DFT results

| formula | space group | case | functional | remark | result | experiment |
|---|---|---|---|---|---|---|
| cadmium mercury zinc telluride (CdHg2ZnTe4) | I-4, No. 82 | - | SevenNet-l3i5 (machine-learned potential) | - | minimum optical phonon frequency ω_min at the Γ point (imaginary modes negative) 23.25 1/cm | - |
| TiZr3SSe7 | P3m1 | - | rev-vdW-DF2 | doubtful: it includes the strain energy of another functional's geometry | E_f -1.34 eV/atom | - |
| rubidium chromium vanadium chloride (RbCrVCl6) | P-31c, No. 163 | biaxial ε∥ = +1%, (0001) plane | WC | - | net magnetic moment μ 0.67 μB/atom | - |
| MoSeTe | Pm | - | MS1 | doubtful: it includes the strain energy of another functional's geometry | E_f -0.36 eV/atom | - |
| Hg2SiTe4 | P1, No. 1 | - | HSE | doubtful: it includes the strain energy of another functional's geometry | energy per atom referenced to the I-4 atomic arrangement 39.66 meV per atom | - |
| NaSeO4 | P-1 | - | GGA-PBEsol | - | mean atomic volume 14.4 Å³ per atom | - |
| C13H11Br2N2Sb | Cm, No. 8 | biaxial ε∥ = +2%, (001) plane | DD-r2SCANH | - | calculated bandgap energy 4.25 eV | - |
| Cu2RhCo4Ni | P4/mmm | on the lattice of Ir2RhCo4Ni | GGA-PBEsol | - | ⟨dNN⟩ 2.513 Å; Cu-site bond length averaged over the 12 nearest neighbours 2.545 Å | - |
| Bi2Sb2SeTe5 | Cm, No. 8 | +4.5% [100]/[010] shear strain | rev-vdW-DF2 | - | elastic strain energy 5.578 meV per atom; tangential stress 1.204 GPa | - |
| beryllium copper sulfide (BeCu4S5) | R3m, No. 160 | - | GGA-PBEsol | - | mean atomic volume 16.3 Å³ per atom | - |
| W2Ir3Co3 | P-6m2 | - | r²SCAN | - | net magnetic moment μ 0.45 μB/atom | - |
| AlCo3WHf2Ge2 | Pm, No. 6 | - | PET-OMat-S (machine-learned potential) | - | Voigt–Reuss–Hill shear modulus 76.97 GPa; polycrystalline Young's modulus (Hill) 201.3 GPa; Hill-averaged Poisson ratio 0.308; longitudinal wave speed cL in a polycrystal 4.976 km/s; aggregate shear-wave velocity VS 2.623 km/s; elastic Debye temperature θD 356.6 K | - |
| GaCoF6 | R-3 | at 10 GPa | MS0 | - | average DOS within approximately ±0.2 eV of the Fermi level 0.588 states/eV per atom; spin polarisation in the vicinity of the Fermi level -99.98 %; maximum local spin moment 3.229 μ_B | - |
| intermetallic CrCo2 | Pnma, No. 62 | - | vdW-DF | - | average DOS within approximately ±0.4 eV of the Fermi level 1.079 states/eV per atom | - |
| layered perovskite TiSr2O4 | - | - | SCAN | - | calculated bandgap energy 2.45 eV | band gap = 3.46 eV (K2MgF4-type layered perovskite, powder, diffuse reflectance spectroscopy) |
| Hg3MgTeSe3 | Cm, No. 8 | - | r²SCAN | doubtful: it includes the strain energy of another functional's geometry | E_f -0.49 eV/atom | - |
| tetragonal CaTiO3 | I4/mcm | - | r2SCAN0 | - | calculated bandgap energy 4.89 eV | CaTiO3 (orthorhombic perovskite, Pnma): band gap = 3.5 eV |
| ZnMgSi2O6 | P3m1, No. 156 | - | r²SCAN | - | conduction-band effective mass 0.35 m_0 | - |
| intermetallic WCo2Al3 | P4/mmm, No. 123 | - | LDA | - | mean atomic volume 12.3 Å³ per atom | - |
| intermetallic TaTiAl6 | Cmme, No. 67 | 8 GPa | r²SCAN | - | a-axis lattice constant 5.313 Å; lattice parameter b 8.382 Å; length of lattice vector c 10.62 Å; crystallographic density Dx 5.486 g/cm^3; ⟨dNN⟩ 2.642 Å; Ta-site bond length averaged over the 12 nearest neighbours 2.767 Å | - |
| cesium scandium iodide (Cs2ScI5) | P4/mmm, No. 123 | - | HSE | - | bulk modulus 8 GPa | - |
| Bi4Mg2CaSrCs4 | Fmm2, No. 42 | - | r²SCAN | - | mean atomic volume 43.2 Å³ per atom | - |
| cubic BAs | F-43m, No. 216 | - | HSE06@PBE | - | calculated min. direct gap 4.090 eV | smallest direct gap = 4.12 eV (zinc blende, 300 K, spectroscopic ellipsometry) |
| scandium cobalt gallium germanide (Sc3CoGa3Ge2) | P-62m, No. 189 | - | HSE | - | mean atomic volume 16.7 Å³ per atom | - |
| lead oxide (Pb3O4) | Pbam, No. 55 | 3 GPa | HSE | - | distance from Pb to its farthest first-shell neighbor 2.929 Å; relative volume change -7.307 % | - |
| CaMg2Hg3O6 | C2/m | - | GW (G0W0@PBE) | - | calculated bandgap energy 3.32 eV | - |
| MgCd4Se2Te3 | R3m | - | GGA-PBEsol | - | E_f -0.52 eV/atom | - |
| intermetallic Nb6Au7 | R-3m, No. 166 | - | PET-OMat-S (machine-learned potential) | - | bulk modulus 168 GPa | - |
| Ta3SBr7 | Cm | +3% uniaxial strain along [010] | SevenNet-l3i5+D3(BJ) (machine-learned potential) | - | elastic strain energy 5.226 meV per atom; tension-positive uniaxial stress 2.204 GPa | - |
| V4Ga2GeC | P-3m1 | - | GGA-PBEsol | - | mean atomic volume 12.9 Å³ per atom | - |
| Zn3Hg3SSe5 | P3m1, No. 156 | - | Stillinger-Weber (force field) | - | elastic tensor component C44 19.50 GPa; Hill-averaged Poisson ratio 0.327; longitudinal wave speed cL in a polycrystal 3.709 km/s; aggregate shear-wave velocity VS 1.879 km/s; elastic Debye temperature θD 215.0 K | - |
| Co2Pt2Fe | Imm2 | - | PET-OMat-S (machine-learned potential) | without LO-TO splitting | highest phonon wavenumber at q = 0 (without LO–TO splitting) 242 1/cm | - |